Simulation summary

Ru2CuAl in P2/m by MACE-MPA-0 (machine-learned potential) => volume 13.6 Å³/atom
hexagonal MnNiSi, P = 3 GPa by DFT-LDA => volume 10.5 Å³/atom
Ti5RuFe4 in P4/mmm, uniaxially strained by +1.6% along [110] by DFT (PBEsol) => calculated band gap 0.00 eV
Fe3Ni in Immm, P = 2 GPa by DFT (r2SCAN) => volume 11.4 Å³/atom
Ga2PAs in P-4m2 by GFN1-xTB (tight binding) => volume 23.2 Å³/atom
Cs2NaRhF6 in Fm-3m by DFT (r2SCAN) => calculated band gap 2.49 eV
NbSi in Cmmm by DFT (r2SCAN) => transverse speed of sound in a polycrystal 3.641 km/s, elastic Debye temperature 483.1 K
Cu3Au-type Mn3Ge by DFT (PBEsol) => density of states within about 0.2 eV of the Fermi level 1.125 states/eV per atom, mean Fermi velocity 1.858 10⁵ m/s, spin polarisation near the Fermi level 62.01 %, largest spin moment on one atom 1.672 μB; vs experiment: ordered moment 0.87 μB (powder, for Mn, saturation magnetisation per Mn)
Cu2MnSiSe4 in I-42m by AK13 => mean electron effective mass 1.60 m_e
MoW2Se3Te3 in P3m1 by vdW-DF-cx => density of states within about 0.2 eV of the Fermi level 0.369 states/eV per atom
TiCo4Ge3 in I4/mmm by DFT (PBEsol) => transverse speed of sound in a polycrystal 1.874 km/s, elastic Debye temperature 277.3 K
ScBN2 in C2/m, +1% uniaxial strain along [100] by DFT (PBEsol) => volume 9.1 Å³/atom
Mn3Ir2PdNi6 in Pmm2 by HSEsol => calculated band gap 0.00 eV
NiWS4 in P2/c by hybrid DFT (HSE06) => calculated band gap 0.00 eV
Ti3MoPb2 in Cmmm by DFT (PBEsol) => density of states within about 0.2 eV of the Fermi level 0.804 states/eV per atom, shear modulus (Hill average) 52.30 GPa, Young's modulus (Hill average) 137.9 GPa, Poisson's ratio (Hill average) 0.318, longitudinal speed of sound in a polycrystal 4.432 km/s, transverse speed of sound in a polycrystal 2.288 km/s
stillwellite-type CaBPO5 by MACE-MPA-0 (machine-learned potential) (remark: without LO-TO splitting) => highest zone-center phonon frequency 1170 cm-1; vs experiment: highest zone-centre phonon 1230 cm⁻¹ (powder, FTIR absorption)